When Ga2Li3 (R-3m) (geometry optimized at the r²SCAN level) is calculated with LAK, the ballistic conductance per area (across the (0001) plane) is 0.428 ×10¹⁵ S/m², the ballistic conductance per area (across the (10-10) plane) is 0.501 ×10¹⁵ S/m², the ballistic conductance per area (across the (11-20) plane) is 0.498 ×10¹⁵ S/m² and the ballistic conductance per area (across the (10-11) plane) is 0.486 ×10¹⁵ S/m².

We ran optB88-vdW//rev-vdW-DF2 on PH3 adsorbed on CoAl(110) exposing both Al and Co atoms (remark: the same calculation in rev-vdW-DF2 missed its lab check) and found that its adsorption energy (negative if bound) is -1.62 eV.

When a threefold-coordinated Ge atom with three Ge neighbors close to the interface of Ge(001) with nitrided GeO2 (0.9 Å into the Ge from interface 2, total charge 0, reaction: Ge• + H2 → Ge-H + H) is calculated with LC-ωPBE (remark: one path at one site in one model; the released atom ends up bonded, not free; not checked against measurements), the forward barrier is 1.47 eV, the reverse barrier is 0.78 eV and the reaction energy (final less initial state) is 0.69 eV.

When orthorhombic CoP is calculated with rev-vdW-DF2, the volume is 11.4 Å³ per atom. When it is measured, the volume is 11.66 Å³/atom (diffraction).

When vacancy-compensated Mg-doped HfO2 (monoclinic, P21/c) with 3.12% Mg on cation sites and 1.56% vacancies on O sites (epitaxially strained to the (001) plane of the polar phase at +1% biaxial strain, in its own lowest-energy orientation, single Hf31MgO63 SQS) is calculated with DFT-LDA (remark: not checked against measurements), the energy relative to the polar Pca21 film is -49.1 meV per formula unit.

When an Al3Ti(112) slab (I4/mmm) (axes: 3.8 × 3.8 × 8.6 Å) is calculated with RPBE//rev-vdW-DF2 (remark: not checked against measurements), the surface energy is 1.38 J/m².

When an oxygen-site vacancy in C-type O3Sc2 (minimum-energy configuration at every charge state) is calculated with r2SCAN meta-GGA (remark: not checked against measurements), the transition level above valence band (+2/+1) is 2.67 eV, the pressure coefficient of the transition level's height above the valence band (+2/+1) is -15 meV/GPa and the pressure coefficient of the transition level's depth below the conduction band (+2/+1) is 24 meV/GPa.

When atomic H adsorbed on Al-terminated θ-CuAl2(001) precovered with 2.7 (Cp) per nm² (simulation cell of 1.83 nm² in the surface plane) is calculated with optB88-vdW//rev-vdW-DF2 (remark: the same calculation in rev-vdW-DF2 missed its lab check on clean surfaces), the formation energy (against H2(g)) is -0.04 eV.

When Si-C bond scission in Si(OSiH3)3-CH3 (low-k SiCOH cluster model) by aqueous F⁻ in the presence of NH4⁺ (extra explicit H2O: 3, etchant: 1 mol/L, preassociated, pathway: direct, no adduct) is calculated with PBE0-D3(BJ)/SMD//B3LYP-D4 (remark: this method missed its lab check; the change with temperature is unreliable), the log10 of the Eyring rate per bond in s⁻¹ (80 °C, 1 mol/L of preassociated etchant) is -16.0.

When a C atom (in C13H17HfO4; bonded to 3 C and Hf) of the adsorbed product of the step O-Hf(MeCp)2(OMe)* + O3 → O-Hf(MeCp)(OMe)(MeCpO3)* (earlier: Hf(MeCp)2Me(OMe) binds at O-H and loses Me as CH4) on α-cristobalite SiO2(101) surface with 4.9 single silanol groups per nm² (adsorbed at a surface density of 0.61 × 10¹⁴ per cm²) is calculated with PBEsol ΔSCF on r2SCAN+rVV10 geometries (remark: its lab check passed, but had no case like this; the product may have lower forms), the core-level C 1s binding energy (from the vacuum level of the adsorbate-free surface, calibrated to one measured line) is 290.62 eV.

When dissociative electron capture by gaseous SI2 to give SI⁻ and atomic iodine is calculated with PBE0-D3(BJ)//ωB97X-D3(BJ) (remark: not checked against measurements), the thermochemical threshold energy at 0 K is -0.82 eV.

We ran r2SCAN+rVV10 on the reaction Ta-N + H2O → Ta-OH + H-N of one molecule with one Ta-N bond in Ta3N5 (amorphous) (breaking one 2.06 Å bond, chosen for its low saddle-point energy, between an attacked Ta with 6 N ligands and a leaving N linking 3 Ta at 103° and 119° to the bond) (remark: barely checked against measurements; a learned potential made the glass; other bonds change too; probably about 0.2 eV too low, to judge by coupled cluster on molecules; the search is unsure in glasses with a metal; includes the molecule's move from another atom, where it may react more easily; the attacked bond doesn't fully break) and found that its activation barrier (from the molecule's lowest state beside the bond) is 0.35 eV.